Simulation summary

## YAgSSe (R$\bar{3}$m)
DFT-r2SCAN results
formation energy per atom: -1.48 eV per atom

## BiSbIn$_2$O$_6$ (Pmn2$_1$), +1% uniaxial strain parallel to [001]
DFT-r2SCAN results
remark: without LO-TO splitting
highest phonon wavenumber at q = 0 (without LO–TO splitting): 572 cm-1

## LiScSTe (Cc)
DFT-HSE06 results
calculated energy band gap: 2.50 eV

## In3Al2P3Sb2 (R3m)
DFT-PBEsol results
elastic stiffness c44: 24.92 GPa
polycrystalline Poisson's ratio ν (Hill average): 0.296
hardness (Vickers, empirical estimate): 4.231 GPa
aggregate compressional wave velocity V$_P$: 4.605 km/s
polycrystalline transverse sound velocity: 2.479 km/s
Debye temperature from elastic constants: 275.5 K

## FePd2Pt (P4/mmm)
vdW-DF-cx results
net magnetic moment μ: 1.07 μ_B/atom

## Rb2SrCd2S4 (C2/m), -2% biaxial strain in the (001) plane
DFT-r2SCAN results
energy relative to the unstrained structure: 5.018 meV per atom
mean in-plane stress σ$_∥$ (positive = tensile): -1.429 GPa

## Hf$_4$In$_2$CO (P$\bar{3}$m1)
DFT-HSE06 results
V/N: 17.2 Å³/atom

## In2Ga4PBi5 (P3m1)
WC results
formation energy per atom: 0.05 eV per atom

## TaIrZn (Imm2), at the lattice parameters of TaIrAu
optB86b-vdW results
calculated energy band gap: 0.00 eV

## Cd$_3$Zn$_2$Te$_5$ (I$\bar{4}$m2)
B1WC results
calculated lowest direct bandgap: 1.580 eV
measured: Zn0.40Cd0.60Te (alloy, F-43m): band gap 1.84 eV (film, 4.5 K, exciton photoluminescence plus binding energy)

## ZrMoCo$_4$ (F$\bar{4}$3m)
DFT-r2SCAN results
density of states within about 0.2 eV of the Fermi energy: 1.598 states/eV per atom
intraband plasma frequency ω$_p$ (isotropic average): 3.068 eV
direction-averaged resistivity scaling figure of merit (ρ$_{0λ}$): 10.21 10⁻¹⁶ Ω m²

## alpha-trigermanium tetranitride, +2.4% uniaxial strain parallel to [11$\bar{2}$0]
DFT-PBEsol results
min. optical phonon freq. at Γ (imag. as negative): 111.5 cm-1
ε$_∞$ (isotropic average): 5.255
mean long-wavelength refractive index: 2.292
measured: unstrained Ge3N4 (Fd-3m): refractive index 2.4 (Brillouin scattering combined with laser ultrasonics)

## Al$_3$In$_2$NAs$_4$ (Imm2)
DFT-PBEsol results
hardness (Vickers, empirical estimate): 5.532 GPa
aggregate compressional wave velocity V$_P$: 5.087 km/s
polycrystalline transverse sound velocity: 2.771 km/s
Debye temperature from elastic constants: 329.8 K

## In$_2$Al$_5$Sb$_7$ (R3m)
DFT-PBEsol results
min. optical phonon freq. at Γ (imag. as negative): 23.39 cm-1

## Cu$_2$In$_2$Sn (P$\bar{3}$m1)
DFT-HSE06 results
density of states within about 0.2 eV of the Fermi energy: 0.283 states/eV per atom

## CdZn3Se3Te (P3m1), +0.75% uniaxial strain along [11-20]
WC results
V/N: 25.0 Å³/atom

## Hf2VMo2 (R-3m)
PET-MAD-S 1.6 (machine-learned potential) results
compression modulus: 157 GPa

## MgAgAs (P4/nmm)
DFT-HSE06 results
remark: without LO-TO splitting
highest phonon wavenumber at q = 0 (without LO–TO splitting): 243 cm-1

## W3Ta2C5 (P-6m2)
DFT-HSE06 results
calculated energy band gap: 0.00 eV

## ZrAuIn (P6$_3$/mmc)
DFT-r2SCAN results
density of states within about 0.2 eV of the Fermi energy: 0.320 states/eV per atom
intraband plasma frequency ω$_p$ (isotropic average): 3.759 eV
free-carrier plasma energy in the ab plane: 3.816 eV
c-axis unscreened plasma energy: 3.643 eV
direction-averaged resistivity scaling figure of merit (ρ$_{0λ}$): 21.68 10⁻¹⁶ Ω m²
ρ$_{0λ}$ within the basal plane: 20.46 10⁻¹⁶ Ω m²

## RuPt2Au (P4/mmm)
optPBE-vdW results
V/N: 16.0 Å³/atom

## MgZnSn$_2$O$_6$ (R3)
DFT-PBEsol results
compression modulus: 156 GPa

## SrYAuSTe$_2$ (Cmcm)
DFT-PBEsol results
min. optical phonon freq. at Γ (imag. as negative): 25.79 cm-1

## Mg$_2$PtZn$_3$ (R$\bar{3}$m)
BLYP results
density of states within about 0.2 eV of the Fermi energy: 0.263 states/eV per atom